Calculated properties

NiPdSi<sub>2</sub>, (010) surface slab, about 11 Å thick (on the ordered crystal's own axes), with Ge for the outermost Si; RPBE; DOS within ~0.2 eV of E<sub>F</sub> 0.480 states/eV per atom
CoFe, (001) surface slab, about 8 Å thick ({110} on the underlying cubic axes), with Ru for the outermost Fe; r2SCAN meta-GGA; DOS within ~0.2 eV of E<sub>F</sub> 1.234 states/eV per atom; spin polarization near E<sub>F</sub> -35.25 %; largest local spin magnetic moment μ<sub>spin</sub> 2.037 Bohr magnetons
(110)-oriented monoclinic AlAs<sub>2</sub>B surface (C2/m, monoclinic), 7.0 Å film; DFT (PBE); DOS within ~0.2 eV of E<sub>F</sub> 0.197 states/eV per atom
AgAl (I41/amd); WC; DOS within ~0.2 eV of E<sub>F</sub> 0.355 states/eV per atom; mean Fermi velocity ⟨v<sub>F</sub>⟩ 10.33 10⁵ m/s
(010)-oriented orthorhombic CoNiPt surface (Imm2, orthorhombic), 5.4 Å film; DFT (PBE) (remark: doubtful); DOS within ~0.2 eV of E<sub>F</sub> 1.862 states/eV per atom; spin polarization near E<sub>F</sub> -23.86 %
orthorhombic BFe (Pnma, orthorhombic); optB88-vdW; DOS within ~0.2 eV of E<sub>F</sub> 0.781 states/eV per atom; spin polarization near E<sub>F</sub> -75.70 %; largest local spin magnetic moment μ<sub>spin</sub> 1.144 Bohr magnetons; vs experiment: ordered moment = 1.1 μB (for Fe, 4 K, magnetisation)
monoclinic S<sub>4</sub>TiV (P2/m, monoclinic), nanosheet, 1 layer; DFT-LDA; DOS within ~0.2 eV of E<sub>F</sub> 0.599 states/eV per atom
Al2Ti (Fm-3m), (111) surface, 10.7 Å film; DFT (PBEsol) (remark: doubtful: the cells may differ in a second way, such as a distortion that only some of them made, so their differences needn't come from the stated change); DOS within ~0.2 eV of E<sub>F</sub> 1.065 states/eV per atom
orthorhombic BaSi (Cmcm, orthorhombic); BLYP; DOS within ~0.2 eV of E<sub>F</sub> 0.292 states/eV per atom
tetragonal Ge<sub>2</sub>Th<sub>3</sub> (P4/mbm, tetragonal); DFT (PBEsol); DOS within ~0.2 eV of E<sub>F</sub> 0.835 states/eV per atom
HfZrC2 (P4/mmm), (110) surface, 7.0 Å film; PW91; DOS within ~0.2 eV of E<sub>F</sub> 0.195 states/eV per atom
(110)-oriented cubic AlAuGa surface (F-43m, cubic), 10.6 Å film; DFT (PBEsol); DOS within ~0.2 eV of E<sub>F</sub> 0.342 states/eV per atom
LaCu2Ge2 (I4/mmm); DFT (PBE); DOS within ~0.2 eV of E<sub>F</sub> 0.288 states/eV per atom
ZrSnSe4 (P2/m), sheet, 1 layer; DFT (PBEsol); DOS within ~0.2 eV of E<sub>F</sub> 0.212 states/eV per atom
Ti2Co3Al3 (R3m), (11-20) surface, 6.9 Å film; r2SCAN meta-GGA (remark: doubtful); DOS within ~0.2 eV of E<sub>F</sub> 0.686 states/eV per atom; spin polarization near E<sub>F</sub> -23.95 %; largest local spin magnetic moment μ<sub>spin</sub> 2.050 Bohr magnetons
(010)-oriented orthorhombic IrPt surface (Pmmn, orthorhombic), 7.7 Å film; DFT (PBEsol); DOS within ~0.2 eV of E<sub>F</sub> 1.372 states/eV per atom
tetragonal AlCo<sub>2</sub>Nb (P4/mmm, tetragonal); DFT-LDA; DOS within ~0.2 eV of E<sub>F</sub> 0.748 states/eV per atom; mean Fermi velocity ⟨v<sub>F</sub>⟩ 3.821 10⁵ m/s
(101)-oriented tetragonal AlTh<sub>2</sub> surface (I4/mcm, tetragonal), 11.2 Å film; DFT (PBEsol); DOS within ~0.2 eV of E<sub>F</sub> 1.281 states/eV per atom
rhombohedral CTi<sub>2</sub> (R-3m, rhombohedral); DFT-LDA; DOS within ~0.2 eV of E<sub>F</sub> 0.577 states/eV per atom; mean Fermi velocity ⟨v<sub>F</sub>⟩ 3.043 10⁵ m/s
tetragonal CoFe<sub>4</sub>Pt<sub>5</sub> (P4/mmm, tetragonal); DFT (PBEsol); DOS within ~0.2 eV of E<sub>F</sub> 0.744 states/eV per atom; spin polarization near E<sub>F</sub> -42.46 %; largest local spin magnetic moment μ<sub>spin</sub> 2.876 Bohr magnetons
Ni3Sn (P63/mmc), (0001) surface, 10.6 Å film; DFT (PBEsol) (remark: doubtful); DOS within ~0.2 eV of E<sub>F</sub> 0.903 states/eV per atom
tetragonal As<sub>2</sub>CuMnSr (I-4m2, tetragonal); DFT (PBEsol); DOS within ~0.2 eV of E<sub>F</sub> 0.405 states/eV per atom; spin polarization near E<sub>F</sub> 11.33 %; largest local spin magnetic moment μ<sub>spin</sub> 3.341 Bohr magnetons
(10-10)-oriented trigonal MnNiTe<sub>2</sub> surface (P-3m1, trigonal), 6.9 Å film; MS2 (remark: doubtful); DOS within ~0.2 eV of E<sub>F</sub> 0.406 states/eV per atom; spin polarization near E<sub>F</sub> 2.29 %; largest local spin magnetic moment μ<sub>spin</sub> 3.716 Bohr magnetons
(11-20)-oriented rhombohedral C<sub>2</sub>Ge<sub>3</sub>Si<sub>3</sub>Sn<sub>2</sub> surface (R3m, rhombohedral), 5.6 Å film; r2SCAN meta-GGA; DOS within ~0.2 eV of E<sub>F</sub> 0.355 states/eV per atom
MnP-type GePt (Pnma, orthorhombic); optB86b-vdW; DOS within ~0.2 eV of E<sub>F</sub> 0.256 states/eV per atom
(11-20)-oriented rhombohedral Ca<sub>2</sub>N surface (R-3m, rhombohedral), 5.3 Å film; WC; DOS within ~0.2 eV of E<sub>F</sub> 0.604 states/eV per atom
(110)-oriented orthorhombic BFeNi surface (Fmmm, orthorhombic), 5.3 Å film; DFT (PBEsol); DOS within ~0.2 eV of E<sub>F</sub> 0.723 states/eV per atom; spin polarization near E<sub>F</sub> -41.49 %
(001)-oriented bcc Fe surface, 8.4 Å film; AM05; DOS within ~0.2 eV of E<sub>F</sub> 1.311 states/eV per atom; spin polarization near E<sub>F</sub> -32.67 %; largest local spin magnetic moment μ<sub>spin</sub> 3.091 Bohr magnetons
NiTh, (100) surface slab, about 14 Å thick; DFT (PBEsol); DOS within ~0.2 eV of E<sub>F</sub> 0.956 states/eV per atom
(110)-oriented tetragonal CHfNTi surface (P4/mmm, tetragonal), 8.9 Å film; DFT (PBE); DOS within ~0.2 eV of E<sub>F</sub> 0.233 states/eV per atom
(11-20)-oriented hexagonal BaSi<sub>2</sub> surface (P6/mmm, hexagonal), 10.3 Å film; DFT (PBEsol); DOS within ~0.2 eV of E<sub>F</sub> 0.325 states/eV per atom
(111)-oriented cubic H<sub>2</sub>Lu surface, 11.6 Å film; PBE+D3; DOS within ~0.2 eV of E<sub>F</sub> 0.206 states/eV per atom